{"compound": "Mn3O8V", "space_group": "No. 166", "system": "+1.5% strain applied along the [11-20] axis", "method": "PBE+D3(BJ)", "remark": "doubtful: the average over energy may be far from the value at the Fermi level itself, and can even change the other way", "DOS spin polarization near EF [%]": 38.90}
{"compound": "Hf2NaO6Sc", "space_group": "No. 121", "method": "MACE-MPA-0+D3(BJ) (machine-learned potential)", "remark": "without LO-TO splitting", "highest optical phonon frequency at Γ [cm^-1]": 832}
{"compound": "NiPtSi4Ta2", "space_group": "No. 6", "method": "GGA-PBEsol", "E_f [eV/atom]": -0.48}
{"compound": "Si4TaTi", "space_group": "No. 12", "system": "biaxially strained by +1% in the (001) plane", "method": "GGA-PBEsol", "maximum distance from Ti to its first-shell neighbors [Å]": 2.866, "strain along the (001) plane normal [%]": -0.756}
{"compound": "Mg5ZnS6", "space_group": "C2/m", "method": "r2SCAN meta-GGA", "theoretical lowest direct bandgap [eV]": 2.802}
{"compound": "Ge3P8Si3", "space_group": "No. 174", "method": "GGA-PBEsol", "theoretical bandgap energy [eV]": 0.00}
{"compound": "Co5Ga4HoMn4", "space_group": "No. 140", "method": "GGA-PBE", "a [Å]": 8.109, "lattice constant c [Å]": 11.69}
{"compound": "InAlS3", "space_group": "R3c", "system": "-1% biaxial strain in the (0001) plane", "method": "GGA-PBEsol", "atomic volume [Å³/atom]": 19.0}
{"compound": "CoNbO4", "space_group": "No. 65", "system": "under 15 GPa pressure", "method": "GGA-PBEsol", "theoretical bandgap energy [eV]": 0.00}
{"compound": "NiAs-type manganese telluride", "system": "+1% strain applied along the [1-100] axis", "method": "GGA-PBE", "a [Å]": 4.115, "lattice constant c [Å]": 6.384, "ρ [g/cm³]": 6.515, "average distance from each atom to its closest neighbor [Å]": 2.851, "d_min(Te–first shell) [Å]": 2.851, "maximum distance from Te to its first-shell neighbors [Å]": 2.866, "experiment": "unstrained MnTe (hexagonal, P63/mmc): density = 6 g/cm³ (298 K); unstrained MnTe (α, NiAs type, P63/mmc): a = 4.147, c = 6.711 Å (298 K)"}
{"compound": "CoNi3Si4", "space_group": "No. 6", "system": "under 12 GPa pressure", "method": "GFN1-xTB (tight binding)", "atomic volume [Å³/atom]": 12.1}
{"compound": "Co3Cu3Ni4", "space_group": "No. 156", "system": "biaxially strained by +1% in the (0001) plane", "method": "MACE-MPA-0 (machine-learned potential)", "atomic volume [Å³/atom]": 11.3}
{"compound": "CoFeNi3Pd3", "space_group": "No. 115", "method": "GGA-PBE", "density of electronic states g(E) within roughly 0.2 eV on either side of the Fermi level [states/eV per atom]": 1.193, "DOS spin polarization near EF [%]": -74.15, "maximum site-projected spin moment [μB]": 3.017}
{"compound": "Al2CoPt", "space_group": "No. 26", "system": "constrained to the CoNiAl2 lattice", "method": "GGA-PBE", "density of electronic states g(E) within roughly 0.2 eV on either side of the Fermi level [states/eV per atom]": 0.533}
{"compound": "CrNaSe2", "space_group": "No. 166", "method": "PBEsol+U", "atomic volume [Å³/atom]": 20.8, "experiment": "volume = 20.50 Å³/atom (300 K, diffraction)"}
{"compound": "MgZnO2", "space_group": "Cm", "system": "-1% biaxial strain in the (001) plane", "method": "GGA-PBEsol", "theoretical bandgap energy [eV]": 1.68, "experiment": "Mg0.5Zn0.5O (alloy): band gap = 4.5 eV (film, metastable solid solution)"}